First-principles data

r2SCAN predicts that L12 FeNi₃ has an average DOS within approximately ±0.2 eV of the Fermi level of 0.594 states/eV per atom, a ⟨v_F⟩ of 3.891 10⁵ m/s, a spin polarization around the Fermi energy of -58.01 % and a maximum local spin moment of 3.163 Bohr magnetons. When it is measured, the ordered moment is 2.97 μB (Cu3Au type (L1_2), for Fe, 298 K, neutron diffraction and magnetization).

PBE gives zinc-blende HfC [F4̄3m] a directional harmonic mean hole mass ⟨1/m_h*⟩⁻¹ of 0.707 m₀.

Tersoff (force field) predicts that Ge3 Si1 [P3m1] has a min. optical phonon freq. at Γ (imag. as negative) of 74.22 cm-1.

revPBE gives Al6 Cu1 Ir1 [P6̄m2] a calculated band gap of 0.0 eV.

MACE-MPA-0 (machine-learned potential) predicts that Cu2 F5 Li1 [Cmcm] (uniaxial ε_[001] = +2.4%, ε_⊥ = 0) has an energy relative to the unstrained structure of 1.872 meV/atom and an applied uniaxial stress (σ > 0 for tension) of 1.907 GPa.

PET-MAD-S 1.6 (machine-learned potential) predicts that K1 S2 Y1 [R3̄m] has an average volume per atom of 26 Å^3/atom. As measured, K1 S2 Y1 (R-3m) has a volume of 25.54 Å³/atom (293 K, diffraction).

WC predicts that CdZnS2 [P63mc] has an average volume per atom of 22 Å^3/atom.

PBEsol gives Co2Ge [Pnma] (-1% biaxial strain in the (010) plane) a magnetic moment per atom of 0.3 μB/atom.